Al2Ti5N3 (aluminum titanium nitride) in R-3m, No. 166 | DFT-r2SCAN | density ρ: 4.51 g/cm³ | energy above the convex hull of competing phases: 9 meV atom⁻¹ | cohesive energy: 5.92 eV/atom | Fermi-level density of states: 0.53 per eV per atom
Y2HfO5 in Cmcm | DD-r2SCANH with spin-orbit coupling | calculated bandgap energy: 7.01 eV
V2MoO8 (vanadium molybdenum oxide) in Cmm2, No. 35 | r2SCAN+rVV10 | electron effective mass for density of states calculations: 1.70 mₑ | m*_DOS,h: 4.71 mₑ | smallest splitting between the lowest and next conduction bands near the conduction band minimum: 1.16 eV | lightest principal electron mass: 0.54 mₑ | maximum directional electron effective mass: 5.25 mₑ | energy of the lowest opposite-spin conduction state above the conduction band minimum: 0.00 eV
KInTe2 (potassium indium telluride) in I4/mcm, No. 140 | DFT-r2SCAN | κ_L along the highest-κ direction at 300 K (r2SCAN, BTE): 2.60 W/m·K
Hf3Sn in I4/mmm, (114) surface | DFT-r2SCAN | surface energy γ: 1.82 J/m^2
ZrSi2O6 in C2/c, No. 15 | DFT-HSE06 (remark: the crystal is unstable) | exothermicity of the reaction with ice: 0.63 eV per molecule
Cu2CdSnTe3Se in Cm | Boltzmann equation in r2SCAN+rVV10 | off-diagonal share of the lattice thermal conductivity at 300 K from r2SCAN Boltzmann transport: 2.12 % | κ_L,max/κ_L,min at 300 K (r2SCAN, BTE): 1.22 | lattice thermal conductivity along the least conductive direction at 300 K (BTE, r2SCAN): 3.71 W/m·K | mode-averaged phonon linewidth normalized by frequency at 300 K in r2SCAN with van der Waals corrections: 2.3 % | isotropic average of the lattice thermal conductivity tensor at 300 K (Boltzmann transport, r2SCAN meta-GGA): 4.22 W/m·K
(10-17)-oriented Bi4Te3S3 surface in R3m, No. 160 | r2SCAN+rVV10 | surface energy γ: 0.50 J/m^2
WLaBaNaO6 in Pnnn, No. 48 | DFT-HSE06 | calculated smallest direct gap: 4.15 eV | calculated electronic band gap E_g with SOC included: 4.09 eV | density ρ: 6.40 g/cm³ | energy above the convex hull of competing phases: 74 meV atom⁻¹
Sc2TiN2 in Immm | DFT-r2SCAN | shear modulus of elasticity: 99 GPa | Young's modulus: 249 GPa
tin(II) bromide in Pnma, No. 62 | DFT-HSE06 | calculated bandgap energy: 3.11 eV; vs observed: band gap 3.4 eV
Ba2Ta2O7 (barium tantalum oxide) in Cmcm, No. 63, (010) face | DFT-r2SCAN | surface energy γ: 0.38 J/m^2
MnCu8 intermetallic in I4/mmm, No. 139, (211) face | DFT-r2SCAN | work function φ: 4.47 eV
stannite copper zinc silicon sulfide in I-42m, No. 121 | r2SCANh | mean atomic volume: 17.9 Å3/atom; vs observed: Cu2ZnSiS4 (Pmn21): volume 18.26 Å³/atom (296 K, diffraction)
LiZrIn6 in P4/mmm | DFT-r2SCAN | mean atomic volume: 22.4 Å3/atom
HgZn3Te4 in I-42m | r2SCAN+rVV10 | density ρ: 6.36 g/cm³ | energy above the convex hull of competing phases: 5 meV atom⁻¹ | cohesive energy: 2.41 eV/atom
Bi4Fe3ScO12 in C2 | DFT-HSE06 | calculated smallest direct gap: 3.52 eV
Y6Pt2C in P21/c, temperature: 300 | Boltzmann equation in PET-OMat, on a structure that the potential relaxed and DFT didn't (remark: without scattering by electrons; metallic, and in good metals electrons carry most of the heat; the lattice part leaves out scattering by electrons, so may be too high) | orientationally averaged κ_ph at T = 300 K from the BTE with MLIP force constants: 0.985 W/m·K | lattice thermal conductivity along the most conductive direction at 300 K from the Boltzmann transport equation with a machine-learned potential: 1.11 W/m·K | lattice thermal conductivity along the least conductive direction at 300 K (BTE, machine-learned potential): 0.90 W/m·K | κ_L anisotropy (max/min) at 300 K from the phonon BTE with an ML potential: 1.23 | average isotopically pure lattice thermal conductivity at 300 K (BTE, machine-learning potential): 0.99 W/m·K | lattice contribution to the a-axis thermal conductivity at 300 K (MLFF + BTE): 1.10 W/m·K
BiScO3 in C2/c | DFT-HSE06 (remark: without LO-TO splitting) | highest Γ-point phonon frequency: 667 cm^-1
CdCu2SiTe2S2 in Fmm2, No. 42, gap: HSE06, wavelength: 589, thickness: 500 | an independent-particle absorption spectrum (r2SCAN, shifted to HSE06's gap) | calculated optical absorption edge minus bandgap: 0.37 eV | refractive index at a wavelength of 589 nm: 3.09 | birefringence (λ = 589 nm): 0.236
AuPO4 in C2/c | DFT-r2SCAN | mean atomic volume: 14.2 Å3/atom
Sc2N (scandium nitride) in I41/amd, No. 141 | DFT-r2SCAN | mean atomic volume: 16.0 Å3/atom
Au2SnO3 (gold tin oxide) in P212121, No. 19 | DFT-HSE06 | heat of formation: -0.41 eV/atom
La2SnO2 (lanthanum tin oxide) in I4/mmm, No. 139 | r2SCAN+rVV10 | ΔR between polarizations at 633 nm: 22 points
LaCuSe2 (lanthanum copper selenide) in P21/c, No. 14, (11-1) face | DFT-r2SCAN | valence band maximum below the vacuum level: 4.92 eV
FeCoB2 (iron cobalt boride) in P21/m, No. 11 | r2SCAN+DMFT at 600 K with a fixed double counting, paramagnetic, with an assumed rate for phonons (remark: with mostly assumed scattering) | DMFT-calculated specific electrical resistance at 600 K: 121 μΩ-cm
Sr3Ge2P4 in P21/c | DD-r2SCANH with spin-orbit coupling | minimum direct energy gap less the fundamental gap with the dielectric-dependent hybrid DD-r²SCANH: 0.07 eV
HgCu2SiSe3S in Cm, No. 8 | r2SCAN+rVV10 | density ρ: 6.08 g/cm³ | energy above the convex hull of competing phases: 11 meV atom⁻¹ | cohesive energy: 3.50 eV/atom
Sm2InGe2 (samarium indium germanide) in P4/mbm, No. 127 | DFT-r2SCAN | mean atomic volume: 23.9 Å3/atom; vs observed: volume 23.23 Å³/atom (120 K, diffraction)
copper antimony disulfide in Pnma, No. 62 | HSE06+D3 | magnetization M: 0.00 μB per atom
CaZn11 in I41/amd | DFT-r2SCAN | heat of formation: -0.20 eV/atom
GaGe2Sb in I-42d, No. 122 | DFT-r2SCAN | heat of formation: -0.01 eV/atom